Calculations on Ge₃CO₈ (space group C2) with GGA-PBEsol (remark: doubtful) yield a hole effective mass (harmonic mean over directions) of 5.099 mₑ.
With revTPSS, we obtain for In2Au2Sn (space group P-3m1) (remark: doubtful) a density of states N(E) averaged over approximately EF ± 0.2 eV of 0.378 states/eV per atom.
With vdW-DF-C09, we obtain for TaGe₂ (space group P6₂22) a density of states N(E) averaged over approximately EF ± 0.2 eV of 0.366 states/eV per atom.
Calculations on Zn₂HgMg₃Te₆ (space group P3m1) with r²SCAN yield a calculated lowest direct band-gap energy E_dir of 1.144 eV.
Calculations on AlGaSbBi (space group I212121) with MACE-MPA-0 (machine-learned potential) yield a heat of formation of -0.1 eV atom⁻¹.
Calculations on Zn4S3Te (space group Cm) with PET-MAD-S 1.6 (machine-learned potential) yield a Hill-averaged shear modulus GH of 30.20 GPa, a Young's modulus (Voigt–Reuss–Hill average) of 78.55 GPa, a polycrystalline Poisson's ratio ν (Hill average) of 0.300, a vL (polycrystal) of 4.778 km s⁻¹, an aggregate shear-wave velocity VS of 2.553 km s⁻¹ and a θD from elastic constants of 304.2 K.
With BEEF-vdW, we obtain for AgCuAl2 (space group Pmm2) a calculated energy gap of 0.0 eV.
Calculations on Al₂Pt₂LaIn (space group P-3m1) with GGA-PBEsol (remark: without LO-TO splitting) yield a highest optical phonon frequency at Γ of 307 cm^-1.
Calculations on Pb₇Si (space group P-43m) with HSE yield a calculated energy gap of 0.0 eV.
With GGA-PBEsol, we obtain for NbNa₃S₂Se₂ (space group Fmm2) a static dielectric constant ε0 of 12.
With LDA, we obtain for NaAsS₂ (space group R-3m) (cell parameters taken from NaAsSe₂) a calculated lowest direct band-gap energy E_dir of 1.507 eV. Experimentally, unstrained NaAsS2 (P21/c) has a band gap of 2.23 eV.
With r²SCAN, we obtain for CdZn₂BeTe₄ (space group P-42m) a heat of formation of -0.5 eV atom⁻¹.